Computed values

PBE+D3(BJ) predicts that BaCaH4 in Pmn21 has a cell volume per atom of 14.9 A^3/atom.
LDA gives MgZn4S4Se in R3m (-0.75% uniaxial strain along [1-100]) a cell volume per atom of 19.8 A^3/atom.
r2SCAN+rVV10 gives GeBi2Te4 in R3m (+3% biaxial strain in the (0001) plane) a cell volume per atom of 33.4 A^3/atom. Experiment gives unstrained GeBi2Te4 (R-3m) a volume of 29.61 Å³/atom (diffraction).
PBE+D3 predicts that ordered GaP0.5As0.25Sb0.25 in Cm has a cell volume per atom of 23.7 A^3/atom.
AM05 predicts that ZrWMo2N4 in P2/m (P = 4.5 GPa) has a cell volume per atom of 10.2 A^3/atom.
PBEsol gives half-Heusler titanium cobalt antimonide ([110] axis strained uniaxially by -1.2%) a cell volume per atom of 16.3 A^3/atom.
LDA gives NbZrCN in P4/mmm ([100] axis strained uniaxially by -0.5%) a cell volume per atom of 11.2 A^3/atom.
r2SCAN gives Ni2InSb in P21 (P = 16 GPa) a cell volume per atom of 14.6 A^3/atom.
PBE+rVV10L predicts that hcp Sn in P63/mmc has a cell volume per atom of 27.1 A^3/atom. Experiment gives Sn (I41/amd) a volume of 27.05 Å³/atom (diffraction).
PBEsol predicts that YAl2Ge2 in P-3m1 has a cell volume per atom of 20.3 A^3/atom. Experimentally, it has a volume of 20.52 Å³/atom (diffraction).
PBEsol gives V2CN in P-3m1 ([0001] axis strained uniaxially by +2%) a cell volume per atom of 8.8 A^3/atom.
SevenNet-l3i5 (machine-learned potential) predicts that Cr6AlSi in Pm-3 has a cell volume per atom of 11.8 A^3/atom.
SevenNet-0 (machine-learned potential) predicts that B2NAs in P3m1 (remark: doubtful: it relaxed to a cell whose proportions differ from the given one's by over 8%) has a cell volume per atom of 9.3 A^3/atom.
LAK gives Ta2HfN3 in P-6m2 a cell volume per atom of 11.4 A^3/atom.
MACE-MPA-0 (machine-learned potential) predicts that Au2MnGeS4 in I-42m has a cell volume per atom of 21.6 A^3/atom.
vdW-DF-cx predicts that CoAgGa in P3m1 (ferromagnetic) has a cell volume per atom of 14.3 A^3/atom.
PBE gives Nb2Se3 in P21/m a cell volume per atom of 20.5 A^3/atom. As measured, it has a volume of 20.02 Å³/atom (diffraction).
rSCAN gives cubic perovskite SrCoO3 in Pm-3m a cell volume per atom of 10.9 A^3/atom. As measured, SrCoO3 (Pm-3m) has a volume of 11.23 Å³/atom (diffraction).
PBE predicts that gamma-molybdenum monocarbide has a cell volume per atom of 10.4 A^3/atom.
rigid-ion Morse (force field) predicts that ZrO2 (zirconium oxide) in P42/nmc ([001] axis strained uniaxially by +1%) (remark: doubtful) has a cell volume per atom of 11.1 A^3/atom. As measured, unstrained ZrO2 (P42/nmc) has a volume of 11.13 Å³/atom (diffraction).
PET-MAD-S 1.6 (machine-learned potential) predicts that WTiSi2 in Pm (remark: doubtful: it relaxed to a cell whose proportions differ from the given one's by over 8%) has a cell volume per atom of 14.3 A^3/atom.
PBE+U predicts that SbFeAl2O6 in R3 has a cell volume per atom of 10.7 A^3/atom.
PBE gives InGaAl2Sb4 in P-4m2 (+1% uniaxial strain along [110]) a cell volume per atom of 31.7 A^3/atom.
SevenNet-0 (machine-learned potential) predicts that LiZn in Pm-3m has a cell volume per atom of 15.1 A^3/atom. Experiment gives LiZn (Fd-3m) a volume of 15.14 Å³/atom (diffraction).
PBE+D4 predicts that ordered Mg0.75Zn0.25O in Pm-3m (P = 20 GPa) has a cell volume per atom of 8.8 A^3/atom.
PBE gives CoRhAl2 in P4/mmm a cell volume per atom of 12.6 A^3/atom.
PET-OMat-S (machine-learned potential) gives delta-TiCu in P4/mmm ([100] axis strained uniaxially by +3.6%) a cell volume per atom of 14.3 A^3/atom. In experiments on unstrained TiCu (P4/mmm), the volume is 14.08 Å³/atom (diffraction).
PET-MAD-S 1.6 (machine-learned potential) predicts that ordered Na0.5Li0.5Cl0.5Br0.5 in R3m has a cell volume per atom of 21.3 A^3/atom.
PET-OMat-S (machine-learned potential) gives MgAl in R-3m ([1-100] axis strained uniaxially by -3%) a cell volume per atom of 19.2 A^3/atom.
PET-OMat-S (machine-learned potential) predicts that HfTaCSi in R3m has a cell volume per atom of 14.8 A^3/atom.
r2SCAN+rVV10 gives graphite (carbon) in P63/mmc ((0001) plane strained biaxially by +0.5%) a cell volume per atom of 8.8 A^3/atom. Experimentally, unstrained C (P63/mmc) has a volume of 8.82 Å³/atom (diffraction).
PET-OMat-S (machine-learned potential) predicts that Mn2CdZn in P4/mmm has a cell volume per atom of 15.5 A^3/atom.